* Pd$_{2}$Sn$_{2}$Te$_{5}$Se$_{3}$ (P1): LDA N(E) within ~0.4 eV of E$_{F}$ 0.513 states/eV per atom
* BaHBr$_{2}$ (P2/m), neutral hydrogen vacancy defect (Vac$_\text{H}$), 32-atom cell: TPSS cell spin magnetic moment 1 Bohr magnetons, highest spin magnetic moment among all atomic sites 0.349 Bohr magnetons
* MnCoSn4 (C2/m), Fe substituting for Co, 1 in 4: r2SCAN (remark: doubtful) substitution energy E$_{sub}$ 0.24 eV
* Ni$_{5}$Cu$_{2}$Ga (I4/mmm): r²SCAN+rVV10 N(E) within ~0.4 eV of E$_{F}$ 0.711 states/eV per atom, spin polarization P close to the Fermi level -42.43 %, highest spin magnetic moment among all atomic sites 0.552 Bohr magnetons
* Ir$_{3}$Co (R$\bar{3}$m): r2SCAN magnetic moment 0.51 μ_B/atom
* (100)-oriented Mg$_{2}$Ru$_{2}$Sn surface (P4/mbm), 13.2 Å film: SG4 (remark: doubtful: it includes the strain energy of another functional's geometry) surface energy 1.71 J m⁻²
* (010)-oriented Rb$_{2}$AuCuTe$_{2}$ surface (C2/m), 8.1 Å film: HSE06 surface energy 0.27 J m⁻²
* Nb$_{3}$Mo$_{4}$ (R3m), neutral niobium vacancy defect (Vac$_\text{Nb}$) (site 2 of 3), 28-atom cell: PBEsol N(E) within ~0.4 eV of E$_{F}$ 0.691 states/eV per atom
* Hf5CN4 (C2/m): PBEsol Debye temperature derived from elastic moduli 522.2 K
* TaFe$_{2}$Ni$_{9}$ (P4/mmm), neutral nickel vacancy defect (Vac$_\text{Ni}$) (site 2 of 4), 48-atom cell: r2SCAN mean outward NN displacement Δr around the defect -0.032 Å, maximum displacement of a host atom from its unrelaxed position 0.106 Å
* In3Ga2PSb4 (Imm2), (100) surface, 8.8 Å film: WC conduction band minimum below the vacuum level 3.88 eV
* Pd$_{14}$CuBi (Amm2), neutral bismuth on the palladium site (Bi$_\text{Pd}$) (site 7 of 7), 32-atom cell: vdW-DF3-opt1 N(E) within ~0.4 eV of E$_{F}$ 1.202 states/eV per atom
* HfZrNbS$_{6}$ (P312), nanosheet, 1 layer: vdW-DF-cx N(E) within ~0.2 eV of E$_{F}$ 0.519 states/eV per atom
* Zn$_{2}$Sn$_{2}$SiGeO$_{10}$ (C2): LDA (remark: doubtful: it includes the strain energy of another functional's geometry) energy relative to the composition-weighted average of ZnSnGeO$_{5}$ and ZnSnSiO$_{5}$ in their C2/c forms 4.003 meV/atom
* BaMg2Sn2 (P4/nmm), (100) surface, 7.3 Å film: BEEF-vdW calculated band-gap energy 0.00 eV
* (11$\bar{2}$0)-oriented corundum-type Ga$_{2}$O$_{3}$ surface, 5.0 Å film: LDA calculated lowest direct bandgap 1.556 eV [experimental value: bulk Ga2O3 (α (corundum), R-3c): smallest direct gap = 5.3 eV]
* Cu2Sb-type MnAlGe: PBEsol average volume per atom 14.4 Å3/atom [experimental value: volume = 15.15 Å³/atom (diffraction)]
* Ruddlesden–Popper Sr$_{3}$Ti$_{2}$O$_{7}$ (I4/mmm), indium-on-strontium substitution (In$_\text{Sr}$) (12-fold site), 1 in 6: PBEsol+U calculated largest spacing between adjacent energy levels near the Fermi level 1.135 eV, calculated E$_{gap}$ (HOMO-LUMO) 0.000 eV [experimental value: undoped Sr3Ti2O7 (I4/mmm): band gap = 3.14 eV (powder, UV-visible diffuse reflectance)]
* Cs$_{3}$RbCu$_{2}$P$_{2}$ (Pm), arsenic-on-phosphorus substitution (As$_\text{P}$) (10-fold site), 1 in 8: r2SCAN substitution energy E$_{sub}$ -0.11 eV
* Pb4SnS5 (C2/m), (110) surface, 7.8 Å film: HISS+SOC conduction band minimum below the vacuum level 3.65 eV
* (11$\bar{2}$0)-oriented PdPbF$_{6}$ surface (R$\bar{3}$m), 3.7 Å film: PBEsol calculated lowest direct bandgap 1.508 eV
* (0001)-oriented Ca$_{3}$InN$_{3}$ surface (P6$_{3}$/m), 12.5 Å film: r2SCAN valence band maximum below the vacuum level 4.07 eV
* Ba$_{2}$Au$_{3}$Si (Pmm2), neutral oxygen interstitial (O$_\text{i}$), 24-atom cell, from the pure elements: MACE-MPA-0 (machine-learned potential) E$_{form}$ -3.80 eV
* RuAsP (P2/m), antimony-on-arsenic substitution (Sb$_\text{As}$), 1 in 8: OFR2 (remark: doubtful: it includes the strain energy of another functional's geometry) substitution energy E$_{sub}$ 0.90 eV
* CdZnS$_{2}$ (Cm), mercury-on-cadmium substitution (Hg$_\text{Cd}$) (site 1 of 2), 1 in 8: r2SCAN calculated largest spacing between adjacent energy levels near the Fermi level 1.774 eV, calculated E$_{gap}$ (HOMO-LUMO) 1.774 eV
* (100)-oriented Mn$_{5}$Ge surface (Cmmm), 3.7 Å film: PBEsol (remark: doubtful) N(E) within ~0.2 eV of E$_{F}$ 1.091 states/eV per atom, spin polarization P close to the Fermi level -27.49 %, highest spin magnetic moment among all atomic sites 2.855 Bohr magnetons
* PbGeI$_{4}$ (C2/m), nanosheet, 2 layers: rVV10 conduction band minimum below the vacuum level 4.12 eV
* VPt$_{2}$S$_{4}$Te$_{2}$ (C2/m): LDA highest spin magnetic moment among all atomic sites 1.320 Bohr magnetons
* SiSe (Cmc2$_{1}$): MVS electron band mass 0.39 m_0
* Ag$_{4}$HgGe$_{2}$S$_{7}$ (Cc), gold-on-silver substitution (Au$_\text{Ag}$) (site 2 of 4), 1 in 8: r2SCAN (remark: doubtful: the cells may differ in a second way, such as a distortion that only some of them made, so their differences needn't come from the stated change) average distance from the impurity site to the 4 nearest atoms 2.640 Å
* kagome-staircase Ni$_{3}$V$_{2}$O$_{8}$, iridium-on-vanadium substitution (Ir$_\text{V}$), 1 in 4: PBEsol substitution energy E$_{sub}$ 7.40 eV
* (100)-oriented MnPt$_{7}$Si$_{2}$ surface (I4/mmm), 3.9 Å film: PBEsol (remark: not the ground state) N(E) within ~0.2 eV of E$_{F}$ 0.529 states/eV per atom, spin polarization P close to the Fermi level -4.89 %, highest spin magnetic moment among all atomic sites 3.927 Bohr magnetons